Calculations on Li2ThBr2I4 (space group C2/m, #12) with DD-r2SCANH+SOC yield a calculated band gap of 5.24 eV.
Calculations on Ge2Sn2S3Se (space group Cm, #8) with SevenNet-l3i5 (machine-learned potential) yield an energy of formation of -0.32 eV per atom.
With DFT (PBEsol), we obtain for ZrRh (space group Pnma, #62) (on the lattice of ZrAl) a density of states within about 0.2 eV of the Fermi level of 0.678 states/eV per atom.
Calculations on InGa3P4 (space group P3m1, #156) (-1.2% biaxial strain in the (10-10) plane) with DFT (PBEsol) yield a lowest optical phonon at the zone centre (negative if imaginary) of 48.23 cm⁻¹.
With DFT (PBEsol), we obtain for KN3 (space group P4/mmm, #123) a volume of 17.0 Å³ per atom. Experiment gives KN3 (I4/mcm) a volume of 16.62 Å³/atom (diffraction).
With r2SCAN meta-GGA, we obtain for VAu (space group P4/nmm, #129) a net moment of 0.45 μB per atom.
With r2SCAN meta-GGA, we obtain for MnRu4Ga3 (space group R-3m, #166) (remark: not the ground state) a density of states within about 0.2 eV of the Fermi level of 0.685 states/eV per atom, a spin polarisation near the Fermi level of 43.55 % and a largest spin moment on one atom of 3.219 μB.
Calculations on AgAuIn2 (space group Amm2) (on the lattice of AgZnIn2) with r2SCAN meta-GGA yield a calculated band gap of 0.00 eV.
With AM05, we obtain for HgIn2Te3Se (space group Cm) an energy of formation of -0.32 eV per atom.
Calculations on Pd6In3Hf2Ga (space group Cmmm, #65) with r2SCAN+SOC yield an energy of formation of -0.66 eV per atom.
With r2SCAN+D4, we obtain for Al5Ga3O12 (space group P1, #1) a volume of 8.6 Å³ per atom.
Calculations on Ti2RuB2 (space group P4/mbm, #127) with DFT (PBEsol) (remark: doubtful) yield a resistivity at 300 K of 26.4 μΩ cm.